Calculated properties

ordered PbSe<sub>0.25</sub>S<sub>0.75</sub> (R-3m)
functional: r2SCAN+rVV10
E<sub>f</sub>: -0.67 eV per atom

normal spinel CoGa<sub>2</sub>O<sub>4</sub>
functional: r2SCAN+U
largest atomic magnetic moment: 2.52 μ_B
volume magnetization μ<sub>0M</sub>: 0.00 T
FM stabilisation energy against the most favourable competing order: -9 meV per magnetic atom

EuOBr (P4/nmm)
functional: r2SCAN
D<sub>calc</sub>: 6.35 g/cm^3
E<sub>hull</sub> (compound itself excluded from the hull): -96 meV/atom
cohesive energy of the solid: 4.81 eV per atom
Fermi-level density of states: 0.27 per eV per atom
expt.: density 6.67 g/cm³

Li2PbSiS4 (I-42m)
functional: HSE06
cell volume per atom: 20.2 Å3/atom

NbMnB<sub>4</sub> (Pbam)
functional: r2SCAN
remark: the magnetic order is undecided
magnetic moment: 0.00 μB per atom

CuHgSI (Pna21)
functional: PBE
E<sub>f</sub>: -0.22 eV per atom

K<sub>2</sub>Cu<sub>3</sub>P<sub>2</sub> (R-3m)
functional: HSE06
D<sub>calc</sub>: 2.91 g/cm^3
E<sub>hull</sub> (compound itself excluded from the hull): 158 meV/atom

RbGdPt6B2 (P6/mmm)
functional: r2SCAN
largest atomic magnetic moment: 7.04 μ_B
volume magnetization μ<sub>0M</sub>: 0.00 T
absolute spin polarisation at the Fermi level: 0.0 %
FM stabilisation energy against the most favourable competing order: -1 meV per magnetic atom

BaRh<sub>2</sub>Si<sub>2</sub> (I4/mmm)
functional: PBE
magnetic moment: 0.00 μB per atom

RbScSe<sub>2</sub> (R-3m)
functional: HSE06
theoretical band-gap energy: 2.29 eV

Cs2RbInCl6 (Fm-3m)
functional: r2SCAN+rVV10
E<sub>f</sub>: -2.03 eV per atom

K<sub>2</sub>Ti<sub>2</sub>O<sub>5</sub> (C2/m)
functional: r2SCAN+U
D<sub>calc</sub>: 3.00 g/cm^3
E<sub>hull</sub> (compound itself excluded from the hull): 5 meV/atom

LiCr<sub>3</sub>TeO<sub>8</sub> (R3m)
functional: r2SCAN+U
E<sub>f</sub>: -1.97 eV per atom

NaYI2F2 (Pmma)
functional: HSE06+D3
cell volume per atom: 22.2 Å3/atom

K<sub>2</sub>BeF<sub>4</sub> (Fddd)
functional: r2SCAN
magnetic moment: 0.00 μB per atom

Cs3ZnCl5 (I4/mcm)
functional: r2SCAN+rVV10
D<sub>calc</sub>: 3.58 g/cm^3
cohesive energy of the solid: 3.29 eV per atom

LuOBr (R-3m)
functional: r2SCAN+D4
magnetic moment: 0.00 μB per atom

HfNi<sub>2</sub>Be<sub>3</sub> (P6/mmm), non-spin-polarized
functional: PBE
cell volume per atom: 11.2 Å3/atom

AgCoCrS3 (R3m)
functional: r2SCAN
largest atomic magnetic moment: 2.71 μ_B
volume magnetization μ<sub>0M</sub>: 0.00 T
FM stabilisation energy against the most favourable competing order: -69.3 meV per magnetic atom

KCuTe (P6<sub>3</sub>/mmc)
functional: HSEsol
theoretical direct band gap: 1.63 eV
D<sub>calc</sub>: 4.54 g/cm^3
E<sub>hull</sub> (compound itself excluded from the hull): -39 meV/atom

Zr<sub>2</sub>Ti<sub>3</sub>MoCu<sub>2</sub> (P4mm)
functional: r2SCAN+rVV10
E<sub>hull</sub> (compound itself excluded from the hull): 23 meV/atom

PdF<sub>2</sub> (Im-3m)
functional: r2SCAN
E<sub>f</sub>: -1.27 eV per atom
expt.: PdF2 (P42/mnm): formation enthalpy -495 kJ/mol (at 298 K, by solution calorimetry)

IrSiP (Pmn21)
functional: r2SCAN
E<sub>f</sub>: -0.64 eV per atom

Nb<sub>2</sub>RuIr (I4/mmm)
functional: PBE
cell volume per atom: 16.0 Å3/atom

TiTc<sub>2</sub>O<sub>6</sub> (P-31m), non-spin-polarized
functional: r2SCAN+U
D<sub>calc</sub>: 6.12 g/cm^3
Fermi-level density of states: 0.017 per eV per atom

Ca<sub>3</sub>SbN (Pm-3m)
functional: HSE06
theoretical direct band gap: 1.10 eV

TiPdGe (P21/m)
functional: r2SCAN
E<sub>f</sub>: -0.73 eV per atom

Ag<sub>2</sub>ZnHfTe<sub>4</sub> (P-42m)
functional: r2SCAN+rVV10
D<sub>calc</sub>: 6.40 g/cm^3
E<sub>hull</sub> (compound itself excluded from the hull): 49 meV/atom
cohesive energy of the solid: 3.57 eV per atom

Na<sub>3</sub>Mg(CO<sub>3</sub>)(PO<sub>4</sub>) (P2<sub>1</sub>/m)
functional: PBE0
theoretical direct band gap: 7.22 eV
D<sub>calc</sub>: 2.73 g/cm^3
E<sub>hull</sub> (compound itself excluded from the hull): -27 meV/atom
expt.: density 2.734 g/cm³ (bradleyite)

TiNi3Au2 (R3m)
functional: r2SCAN
E<sub>f</sub>: -0.18 eV per atom

ZrCCl<sub>8</sub> (P-1)
functional: r2SCAN+rVV10
magnetic moment: 0.00 μB per atom

delafossite NdCuO<sub>2</sub>
functional: HSE06
remark: 4f levels left out
theoretical direct band gap: 3.89 eV
expt.: optical gap 3.14 eV (powder)